First-principles data

Task: estimate the RS-DDH result for Cu2SiSe3 (Cc).
Answer: calculated E<sub>gap</sub> 1.25 eV

Q: What does SevenNet-0 (machine-learned potential) give for Sc<sub>2</sub>PbHfO<sub>6</sub> (R3, no. 146)?
A: The incompressibility is 137 GPa.

Q: What does GGA-PBEsol give for K<sub>2</sub>Ca<sub>2</sub>PAs (P4mm, no. 99)?
A: The unit cell dimension a is 5.018 Å, the length of lattice vector c is 7.495 Å, the density ρ is 2.325 g cm⁻³ and the avg. NN distance r<sub>NN</sub> is 2.995 Å.

Q: What does r2SCAN+D3(BJ) give for CsOsF6 (R-3m)?
A: The maximum atom-resolved spin moment is 1.669 μB.

Task: estimate the HSE06+BSE result for GaPSSe<sub>3</sub> (P1, no. 1).
Answer: lowest direct exciton binding energy 0.356 eV

Q: What does HSE give for 2H-silver indium oxide (P6<sub>3</sub>/mmc, no. 194)?
A: The atomic volume is 14.9 Å^3/atom.
In the lab, AgInO2 (R-3m) shows a volume of 14.63 Å³/atom (diffraction).

Q: What does r²SCAN give for BaLaNO (R3m, no. 160) (+0.5% biaxial strain in the (10-10) plane)?
A: The atomic volume is 20.0 Å^3/atom.

Q: What does rVV10 give for HfTeHI (Cm, no. 8)?
A: The atomic volume is 23.3 Å^3/atom.

Q: What does GGA-PBEsol give for Ti<sub>4</sub>Bi<sub>2</sub>Sb<sub>5</sub>As (Amm2, no. 38) (+2.4% biaxial strain in the (010) plane)?
A: The atomic volume is 21.7 Å^3/atom.

Q: What does rVV10 give for WSeCl<sub>4</sub> (P-1, no. 2)?
A: The incompressibility is 14 GPa.

Q: What does r²SCAN give for MgHgS<sub>2</sub> (Pmc2<sub>1</sub>, no. 26)?
A: The unit cell dimension a is 4.116 Å, the cell parameter along the b axis is 7.055 Å, the length of lattice vector c is 6.687 Å, the density ρ is 4.943 g cm⁻³ and the avg. NN distance r<sub>NN</sub> is 2.479 Å.

Task: estimate the r²SCAN result for ZrTaNb (I4mm, no. 107) (on the lattice of TiTaNb) (remark: doubtful).
Answer: basal-plane resistivity due to electron-phonon scattering at 300 K 44.82 micro-ohm cm, 300 K lattice-scattering resistivity along c 64.35 micro-ohm cm, electron-phonon coupling constant λ 1.783 and electron mean free path at 300 K 1.376 nm

Q: What does GGA-PBEsol give for Mo<sub>6</sub>RuCo (Pm-3, no. 200) (on the lattice of V6RuCo) (remark: doubtful)?
A: The electron-phonon coupling constant λ is 1.505 and the electron mean free path at 300 K is 1.362 nm.

Task: estimate the r²SCAN result for V<sub>4</sub>ZnCuC<sub>2</sub> (P-6m2, no. 187).
Answer: basal-plane resistivity due to electron-phonon scattering at 300 K 80.51 micro-ohm cm, 300 K lattice-scattering resistivity along c 72.81 micro-ohm cm, electron-phonon coupling constant λ 0.761 and electron mean free path at 300 K 2.120 nm

Q: What does SevenNet-0 (machine-learned potential) give for NiPtSb<sub>2</sub> (P-3m1, no. 164)?
A: The single-crystal elastic constant C44 is 21.09 GPa, the polycrystalline Poisson's ratio ν (Hill average) is 0.461, the longitudinal wave speed c<sub>L</sub> in a polycrystal is 3.618 km s⁻¹, the polycrystalline shear wave velocity is 0.977 km s⁻¹ and the Debye temperature Θ<sub>D</sub> from the average sound velocity is 122.8 K.

Q: What does vdW-DF3-opt1 give for Na2LiBi (P63/mmc)?
A: The atomic volume is 26.7 Å^3/atom.